DFT results

monoclinic MgCd3Zn2O6 [Pm], neutral missing O atom (site 3 of 6), vs. pure elements, 24 atoms/cell / PBEsol / E_f: 2.53 eV
tetragonal AuSn3Sb2 [I4/mmm] / r2SCAN+SOC / DOS near EF (about ±0.4 eV): 0.433 states/eV per atom
monoclinic Nb2Cr3C2 [C2/m] / PBEsol / computed bandgap energy: 0.00 eV
rhombohedral Ba2SrLu4O9 [R3] / PBEsol / directionally averaged hole effective mass (harmonic mean): 1.088 m0 / enthalpy of mixing ΔH_mix from the R3 end members Ba3Lu4O9 and Sr3Lu4O9: -9.538 meV per atom
La4PdAg3 [P4/mmm], Pt substituting for Ag (14-fold site), 1 in 12 / HSE06 (remark: doubtful: it includes the strain energy of another functional's geometry) / energy of substitution: -1.88 eV
orthorhombic H3InNF3 [Aem2] / SevenNet-l3i5 (machine-learned potential) / formation energy: -1.53 eV/atom
tetragonal RuRhCo [I4mm], neutral Co on the Rh site, vs. pure elements, 27 atoms/cell / r2SCAN+rVV10 (remark: doubtful: it includes the strain energy of another functional's geometry) / E_f: 0.46 eV
rhombohedral SnHgS2 [R-3m] / rMS-RPBEl / computed bandgap energy: 0.32 eV
tetragonal Co2LiGe [P4/mmm] / PET-OMat-S (machine-learned potential) / average volume per atom: 11.4 Å³ per atom [observed: Co2LiGe (Fm-3m): volume = 11.41 Å³/atom (diffraction)]
monoclinic Nb2O2F3 [C2/c], S substituting for O, 1-in-8 replacement / SOGGA (remark: doubtful: it includes the strain energy of another functional's geometry) / energy of substitution: 3.51 eV
tetragonal Li4OBr2 [I4/mmm], (100) slab, 5.8 Å thick / r2SCAN / E_vac − E_CBM: 1.65 eV
hexagonal Mg2LaZn3 [P6/mmm], Cu substituting for Mg, 1-in-12 replacement / HSE06 / DOS near EF (about ±0.4 eV): 0.369 states/eV per atom